First-principles data

## In2Ga3AlN6 [Cm]
MACE-MPA-0 (machine-learned potential) results
energy of formation: -0.42 eV/atom

## trigonal ZrTe₂ [P3̄m1]
PET-MAD-S 1.6 (machine-learned potential) results
remark: doubtful: it includes the strain energy of another functional's geometry
energy of formation: -1.04 eV/atom
experimental value: formation enthalpy -294.1 kJ/mol (powder, 298.15 K, fluorine combustion calorimetry)

## monoclinic TaW₂ZrSe₆S₂ [Pm]
DFT (LDA) results
remark: doubtful: it includes the strain energy of another functional's geometry
energy of formation: -0.83 eV/atom

## Co2ZrSi2 [I4/mmm]
WC results
remark: doubtful: it includes the strain energy of another functional's geometry
energy of formation: -0.86 eV/atom